First-principles data

PbSi4C5 (space group R3m) | PBE | volume 12 Å³ per atom
RuNi (space group P4/mmm) | LDA | volume 12 Å³ per atom
LaBrCl₂ (space group Pm), +3% uniaxial strain along [100] | PBE | volume 29 Å³ per atom
Ni2GeSi (space group P21/m), -2.4% biaxial strain in the (001) plane | PBEsol | volume 12 Å³ per atom
cubic Ag₂O (space group Pn3̄m) | PBE | volume 19 Å³ per atom [experiment: volume 17.50 Å³/atom (diffraction)]
Ge₂NbAsTe₅ (space group P3m1) | optB88-vdW | volume 29 Å³ per atom
InPbTe (space group R3̄m) | LDA | volume 35 Å³ per atom
Mg₃GdP₂As (space group P6₃/mmc) | PBE+U | volume 23 Å³ per atom
NiAs-type NbS, +2% biaxial strain in the (0001) plane | r2SCAN | volume 16 Å³ per atom [experiment: unstrained NbS (P63/mmc): volume 15.42 Å³/atom (diffraction)]
W₂Se₃S (space group Cm), +1.5% biaxial strain in the (100) plane | r2SCAN+rVV10 | volume 21 Å³ per atom
In₂YAlN₄ (space group I4̄) | MACE-MPA-0 (machine-learned potential) | volume 15 Å³ per atom
In₂PSb (space group R3m) | PBE+D3 | volume 31 Å³ per atom
Mg₂TiGeO₆ (space group R3) | rigid-ion Morse (force field) | volume 10 Å³ per atom
bcc Fe (space group Im3̄m) | LDA | volume 10 Å³ per atom [experiment: volume 11.64 Å³/atom (10 K, diffraction)]
Hf₆CN₅ (space group C2/m) | PBEsol | volume 11 Å³ per atom
2H-SnS2 (space group P-3m1) | LDA | volume 21 Å³ per atom
LuDyFe₄ (space group F4̄3m), -1.2% biaxial strain in the (001) plane | MACE-MPA-0 (machine-learned potential) | volume 16 Å³ per atom
zincblende CdS | PET-OMat-S+D3(BJ) (machine-learned potential) | volume 25 Å³ per atom [experiment: volume 24.81 Å³/atom (diffraction)]
SiO2 (space group P6422) | r2SCAN+rVV10 | volume 14 Å³ per atom [experiment: volume 13.23 Å³/atom (diffraction)]
RhIr3O8 (space group P2/m) | vdW-DF2 | volume 12 Å³ per atom
Ba₃CdF₈ (space group Pm), -1.2% uniaxial strain along [100] | SevenNet-l3i5 (machine-learned potential) | volume 18 Å³ per atom
Ti₃V₃GeSi₂ (space group P6̄2m) | PBE | volume 15 Å³ per atom
Ru₄GeSi₃ (space group R3) | vdW-DF-C09 | volume 13 Å³ per atom
RhCuAl₄ (space group P4/mmm) | MACE-MPA-0 (machine-learned potential) | volume 17 Å³ per atom